{"compound": "LiNiVO4", "space_group": "Cmcm", "system": "+5.4% shear strain between [010] and [100]", "method": "DFT (PBE)", "total magnetic moment per atom [μB/atom]": 0.3}
{"compound": "MnFeTe2", "space_group": "P-3m1", "system": "(0001)-plane biaxial strain: -0.5%", "method": "DFT (PBEsol)", "total magnetic moment per atom [μB/atom]": 1.2}
{"compound": "B2 FeCo", "space_group": "Pm-3m", "method": "DFT (PBEsol)", "total magnetic moment per atom [μB/atom]": 2.3, "observed": "saturation moment per atom = 2.4 μB (nearly complete atomic order)"}
{"compound": "PtFe", "space_group": "Pm-3m", "system": "at the lattice parameters of CoFe", "method": "DFT (PBE)", "total magnetic moment per atom [μB/atom]": 1.5, "observed": "unstrained PtFe (P4/mmm): saturation moment per atom = 1.7 μB (magnetization)"}
{"compound": "Ir2CoAl3", "space_group": "C2/m", "system": "uniaxial strain ε = +1.2% along [010]", "method": "r2SCAN meta-GGA", "total magnetic moment per atom [μB/atom]": 0.1}
{"compound": "MnFe2Pt4Ni5", "space_group": "Pmm2", "system": "uniaxial strain ε = -3% along [100]", "method": "DFT (PBEsol)", "total magnetic moment per atom [μB/atom]": 1.2}
{"compound": "CaNiBO4", "space_group": "Ccc2", "method": "PBE+U", "total magnetic moment per atom [μB/atom]": 0.0}
{"compound": "Sr2RuSnO6", "space_group": "C2/m", "system": "under +1.5% shear between [010] and [001]", "method": "DFT (PBEsol)", "total magnetic moment per atom [μB/atom]": 0.2}
{"compound": "VO2(B)", "system": "under +5.4% shear between [010] and [001]", "method": "DFT (PBEsol)", "total magnetic moment per atom [μB/atom]": 0.3}
{"compound": "MnCoPdNi", "space_group": "Pmm2", "system": "(001)-plane biaxial strain: -1%", "method": "DFT (PBE)", "total magnetic moment per atom [μB/atom]": 1.6}
{"compound": "MgNiSc4O8", "space_group": "F-43m", "method": "DFT (PBEsol)", "remark": "doubtful", "total magnetic moment per atom [μB/atom]": 0.1}
{"compound": "Sc11Mn3Os", "space_group": "Fm-3m", "method": "DFT (PBE)", "total magnetic moment per atom [μB/atom]": 0.3}
{"compound": "Mn3ReO6", "space_group": "P-1", "method": "PBE+U", "total magnetic moment per atom [μB/atom]": 0.4}
{"compound": "VO", "space_group": "Pm-3m", "system": "at the lattice parameters of NbO", "method": "WC", "total magnetic moment per atom [μB/atom]": 0.1}
{"compound": "orthorhombic MnCoSi", "space_group": "Pnma", "method": "DFT (PBE)", "total magnetic moment per atom [μB/atom]": 1.2}
{"compound": "VW2PtS8", "space_group": "P3m1", "system": "P = 1 GPa", "method": "DFT-LDA", "total magnetic moment per atom [μB/atom]": 0.0}
{"compound": "Lu5Fe2In4", "space_group": "Pbam", "method": "DFT (PBE)", "total magnetic moment per atom [μB/atom]": 0.2}
{"compound": "CsRbMnF4", "space_group": "Pna21", "method": "PBE+U", "total magnetic moment per atom [μB/atom]": 0.0}
{"compound": "Na2MnO2", "space_group": "C2/c", "method": "PBE+U", "total magnetic moment per atom [μB/atom]": 0.0}
{"compound": "cubic double perovskite Ba2CaOsO6", "method": "WC", "total magnetic moment per atom [μB/atom]": 0.2}
{"compound": "Pb3CoTa2O9", "space_group": "Cmm2", "method": "PBE+U", "total magnetic moment per atom [μB/atom]": 0.2}
{"compound": "ErNbMo4", "space_group": "F-43m", "method": "DFT (PBEsol)", "total magnetic moment per atom [μB/atom]": 0.4}
{"compound": "NaCrO2", "space_group": "C2/m", "system": "uniaxial strain ε = +1.5% along [001]", "method": "DFT (PBE)", "total magnetic moment per atom [μB/atom]": 0.0}
{"compound": "NaVO2", "space_group": "C2/m", "method": "vdW-DF", "total magnetic moment per atom [μB/atom]": 0.0}